{"compound": "Si", "system": "pressurized to 8 GPa", "method": "PBE", "shear modulus (VRH average) [GPa]": 64.52, "VRH Young's modulus [GPa]": 164.5, "elastic constant C11 [GPa]": 185.4, "elastic constant C12 [GPa]": 89.55, "elastic constant C44 [GPa]": 78.75, "lab value": "Si (Fd-3m) at ambient pressure: shear modulus 65 GPa, C11 165.8 GPa (single crystal, 300 K), C44 79.5 GPa (single crystal); Si (diamond cubic, Fd-3m) at ambient pressure: Young's modulus 179 GPa (298 K), C12 63.9 GPa (single crystal, 300 K, picosecond acoustics phonon imaging)"}
{"compound": "CsI", "space_group": "Fm3̄m, No. 225", "method": "PET-OMAD-S (machine-learned potential)", "shear modulus (VRH average) [GPa]": 3.77, "VRH Young's modulus [GPa]": 9.94, "elastic constant C11 [GPa]": 22.33, "elastic constant C12 [GPa]": 2.64, "elastic constant C44 [GPa]": 1.72, "ν (Hill average)": 0.320, "lab value": "CsI (CsCl type, Pm-3m): shear modulus 7.3 GPa; CsI (cubic, Pm-3m): Young's modulus 18 GPa (polycrystal, 293 K), Poisson's ratio 0.27 (293 K, polycrystal average from single-crystal data)"}
{"compound": "ZnO", "space_group": "Cmc2₁, No. 36", "method": "PET-OMAD-S (machine-learned potential)", "shear modulus (VRH average) [GPa]": 38.39, "VRH Young's modulus [GPa]": 105.7, "elastic constant C11 [GPa]": 196.5, "elastic constant C12 [GPa]": 123.3, "elastic constant C13 [GPa]": 106.6, "elastic constant C33 [GPa]": 217.3, "lab value": "ZnO (P63mc): shear modulus 45.5 GPa (single crystal, 298 K), Young's modulus 129 GPa (approximate, value used for microwire)"}
{"compound": "rock-salt KBr", "method": "PBE", "shear modulus (VRH average) [GPa]": 7.53, "VRH Young's modulus [GPa]": 19.05, "elastic constant C11 [GPa]": 30.46, "elastic constant C12 [GPa]": 5.04, "elastic constant C44 [GPa]": 5.23, "lab value": "shear modulus 7.86 GPa (rock salt, 300 K, Hill average of single-crystal constants, ultrasonic pulse), Young's modulus 27 GPa, C11 35 GPa (single crystal, 298 K, adiabatic), C12 5.8 GPa (adiabatic), C44 5.05 GPa (single crystal, 293 K, ultrasonic)"}